Calculated properties

1. C<sub>2</sub>HfZr<sub>2</sub> in C2/m, monoclinic: linear response in r2SCAN electron-phonon coupling λ in r2SCAN 0.28
2. Ca<sub>2</sub>K<sub>2</sub>O<sub>7</sub>Si<sub>2</sub> in C2/m, monoclinic: r2SCAN meta-GGA shear modulus 33 GPa, Young's modulus 86 GPa
3. AlCuSTe in Cc, monoclinic: DD-r2SCANH with spin-orbit coupling excess of the least direct gap over the band gap by DD-r2SCANH 0.00 eV
4. AsS<sub>2</sub>Sb<sub>2</sub> in C2/m, monoclinic: a fit to the RPA's screening (on r2SCAN's bands) inverse range of the screening 1.27 Å⁻¹
5. InNOZn in Pca2<sub>1</sub>, orthorhombic: HSE06 hybrid DFT lattice thermal conductivity in its best direction at 300 K by the Boltzmann equation in HSE06 29.81 W/(m K)
6. SrCdSi2P4 in I-4: r2SCANh volume 22.0 Å³ per atom
7. BaCu<sub>2</sub>O<sub>2</sub> in I4<sub>1</sub>/amd, tetragonal: HSE06 hybrid DFT formation energy -1.42 eV per atom
8. YPtBi in F-43m, (100) surface: r2SCAN+rVV10 work function 3.84 eV
9. C14 Fe<sub>2</sub>Hf: r2SCAN meta-GGA volume 14.4 Å³ per atom
10. Cd<sub>2</sub>MgTe<sub>4</sub>Zn in I-4, tetragonal: Boltzmann equation in r2SCAN+rVV10 share of the lattice thermal conductivity that is tunnelling between modes at 300 K by the Boltzmann equation in r2SCAN 1.60 %, ratio of the lattice thermal conductivity in r2SCAN with dispersion forces at 300 K in the best direction to that in the worst 1.08, lattice thermal conductivity in r2SCAN with dispersion forces at 300 K in the worst direction 4.38 W/(m K), mean width of the phonons, as a share of their frequency, in r2SCAN with dispersion forces at 300 K 1.5 %, mean lattice thermal conductivity at 300 K by the Boltzmann equation in r2SCAN 4.61 W/(m K)
11. La<sub>2</sub>PPd<sub>4</sub>Si<sub>3</sub> in P4mm, tetragonal: r2SCAN meta-GGA shear modulus 58 GPa, Young's modulus 152 GPa
12. Ag<sub>2</sub>Se<sub>2</sub>Sr in P-3m1, trigonal: r2SCAN meta-GGA bulk modulus 53 GPa
13. In<sub>2</sub>Te (01-12) in P-3m1, trigonal: r2SCAN+rVV10 work function 3.80 eV
14. RhSiZr in Pnma, orthorhombic, spin-orbit: if heavy: r2SCAN with the coupling to phonons Sommerfeld coefficient γ in r2SCAN, with any correction for spin-orbit coupling 6.50 mJ/(mol K²)
15. Ni<sub>9</sub>O<sub>10</sub> in P-1, triclinic: r2SCAN meta-GGA density 6.50 g/cm³, energy above competing phases 34 meV/atom, cohesive energy 4.83 eV/atom
16. spinel AlO<sub>4</sub>V<sub>2</sub> in Fd-3m, cubic: r2SCAN meta-GGA volume 10.0 Å³ per atom [measured: volume = 9.82 Å³/atom (diffraction)]
17. AuCrSe<sub>2</sub> in R-3m, rhombohedral: HSE06 hybrid DFT free path beyond which half of the heat is carried at 300 K by the Boltzmann equation in HSE06 86.9 nm, share of the heat-carrying phonons' scattering that is by four-phonon collisions at 300 K by the Boltzmann equation in HSE06 15.2 %
18. Al<sub>8</sub>Cu<sub>4</sub>Th in I4/mmm, tetragonal: r2SCAN meta-GGA root-mean-square Fermi velocity 5.49 10⁵ m/s, plasma frequency along a 4.22 eV, plasma frequency along b 4.22 eV, plasma frequency along c 4.40 eV
19. Al<sub>3</sub>Co<sub>7</sub> in C2/m, monoclinic: r2SCAN meta-GGA calculated band gap 0.00 eV
20. Dy6Ni2Sn in Immm: r2SCAN meta-GGA (remark: 4f moments left out) net magnetic moment 0.00 μB per atom
21. AlSnV<sub>6</sub> in P4/mmm, tetragonal: r2SCAN, with independent particles film's extinction coefficient k at 365 nm 3.06, film's refractive index n at 365 nm 2.76
22. ordered MgTe<sub>0.75</sub>Se<sub>0.25</sub> in Pmm2, orthorhombic, temperature: 600, bands: hse06, carriers: holes, doping: 19: AMSET without the carriers' screening of phonons (r2SCAN's bands fitted to HSE06's, with spin-orbit coupling) mobility of holes at 600 K by AMSET 7 cm²/(V s), mobility of holes at 600 K by AMSET along the second-best axis 4 cm²/(V s), share of polar phonons in the pure crystal's scattering of holes at 600 K 90 %, rate at which polar phonons scatter holes in the pure crystal at 600 K 233.7 per ps, mobility with 10¹⁹ holes per cm³ at 600 K by AMSET 5 cm²/(V s), conductivity with 10¹⁹ holes per cm³ at 600 K by AMSET 8 S/cm
23. Y2Ni3 in Cmce: r2SCAN meta-GGA spin polarisation of the current, negative for the minority spin 0.00 %, lowest plasma frequency of any direction 2.51 eV, highest plasma frequency of any direction 2.80 eV, resistivity times mean free path 20.7 10⁻¹⁶ Ω m², resistivity times mean free path, along the best axis 17.3 10⁻¹⁶ Ω m², resistivity times mean free path, along the worst axis 23.1 10⁻¹⁶ Ω m²
24. Ni<sub>3</sub>RuSi<sub>4</sub> (010) in Pm, monoclinic, non-spin-polarized: r2SCAN meta-GGA surface energy 1.97 J/m²
25. ZnGaAsS in R3m, gap: own, wavelength: 589, thickness: 500: r2SCAN meta-GGA calculated height of the onset of absorption above the band gap 0.11 eV, calculated Kane energy of the transition across the least direct gap 5.83 eV, refractive index at 589 nm 3.00, birefringence at 589 nm 0.195
26. AgBaErS<sub>3</sub> in C2/m, monoclinic: r2SCANh formation energy -1.94 eV per atom
27. Ni3V2O8 in Cmce: r2SCAN+U bulk modulus 142 GPa [measured: bulk modulus = 143 GPa (powder, high-pressure X-ray diffraction to 7.6 GPa)]
28. Ga<sub>5</sub>Mg<sub>2</sub> in I4/mmm, tetragonal: r2SCAN with the coupling to phonons Sommerfeld coefficient γ in r2SCAN 4.67 mJ/(mol K²)
29. Er<sub>2</sub>GeNi in Amm2, orthorhombic: r2SCAN meta-GGA bulk modulus 89 GPa
30. O<sub>9</sub>Sc<sub>4</sub>Sr<sub>3</sub> in R3, rhombohedral: DD-r2SCANH with spin-orbit coupling calculated band gap 6.07 eV
31. LaPd<sub>4</sub>Y in Cmcm, orthorhombic: r2SCAN meta-GGA bulk modulus 104 GPa
32. Sb8Se3 in R-3m: Meep, on r2SCAN+D4 wire-grid extinction ratio at 193 nm 6.7 dB, wire-grid transmittance at 193 nm 22 %